Mean speed of sound: calculated and measured

In4Se3 (Pnnm): expt.: 2.01 km/s (ultrasonic pulse-echo) | calculated: r2SCAN+rVV10 1.95 km/s; r2SCAN 1.85 km/s
SrCuSb (P63/mmc): expt.: 2.8 km/s (polycrystal, 99% dense, 295 K, sing-around ultrasonics) | calculated: r2SCAN+rVV10 2.88 km/s
filled skutterudite EuFe4Sb12: expt.: 2.79 km/s (filled skutterudite, powder, 57Fe nuclear inelastic scattering) | calculated: r2SCAN 2.96 km/s
rock-salt PbTe (Fm-3m): expt.: 1.924 km/s (ultrasonic pulse echo); 1.814 km/s (polycrystal, 295 K, ultrasonic pulse-echo); 1.87 km/s (polycrystal, pulse-echo ultrasound) | calculated: r2SCAN+rVV10 2.04 km/s
Ag8SnSe6 (Pmn21): expt.: 1.533 km/s (polycrystal, 295 K, ultrasonic pulse-echo) | calculated: r2SCAN 1.5 km/s
β-FeSi2: expt.: 5.663 km/s (average sound velocity) | calculated: r2SCAN 5.95 km/s
permingeatite (Cu3SbSe4): expt.: 2.256 km/s (polycrystal, 96.6% dense, 295 K, from measured longitudinal and transverse sound velocities) | calculated: r2SCAN+rVV10 2.22 km/s; r2SCAN 2.28 km/s
forsterite (Mg2SiO4): expt.: 5.553 km/s (measured elastic constants) | calculated: r2SCAN 5.65 km/s